Simulation summary

With M06-SX, we obtain for AlBN2 [R3m] a computed smallest valence-to-conduction band gap at the same k-point of 5.535 eV.

With HSE, we obtain for alpha-PbO2-type O2Sn a computed smallest valence-to-conduction band gap at the same k-point of 3.135 eV. When O2Sn (Pbcn) is measured, the band gap is 3.74 eV (film, optical transmission).